wurtzite zinc telluride
functional: PET-OMat-S (machine-learned potential)
cell volume per atom: 29.6 A^3/atom
measured: volume = 27.59 Å³/atom (diffraction)

rhombohedral Hg₄Zn₃Se₂Te₅ (R3m)
functional: PET-OMat-S (machine-learned potential)
cell volume per atom: 32.0 A^3/atom

rhombohedral CaMgAsCl (R3̄m)
functional: r2SCAN+D3(BJ)
cell volume per atom: 24.2 A^3/atom

TaNS (C2/m)
functional: HSE06
cell volume per atom: 20.2 A^3/atom

tetragonal LiRb₂TeF (P4/mmm)
functional: SevenNet-l3i5 (machine-learned potential)
cell volume per atom: 29.7 A^3/atom

monoclinic InGeSb (Cm)
functional: BEEF-vdW
cell volume per atom: 26.6 A^3/atom

w-boron nitride, -4.5% uniaxial strain along [11-20]
functional: rSCAN
cell volume per atom: 5.7 A^3/atom
measured: unstrained BN (F-43m): volume = 5.91 Å³/atom (diffraction)

tetragonal TiAu₄Al₃ (P4/mmm)
functional: PET-OMat-S (machine-learned potential)
cell volume per atom: 16.7 A^3/atom

monoclinic Cu₂AlGaS₂Se₂ (C2)
functional: r2SCAN
cell volume per atom: 20.0 A^3/atom

tetragonal AlScCu₂O₂Te₂ (P4mm)
functional: HSE06
cell volume per atom: 16.1 A^3/atom

tetragonal ruthenium aluminide (P4/mmm)
functional: MACE-MPA-0 (machine-learned potential)
cell volume per atom: 13.6 A^3/atom
measured: RuAl (Pm-3m): volume = 13.39 Å³/atom (diffraction)

trigonal BaSrPd₂P₂ (P3̄m1)
functional: revTPSS
cell volume per atom: 22.9 A^3/atom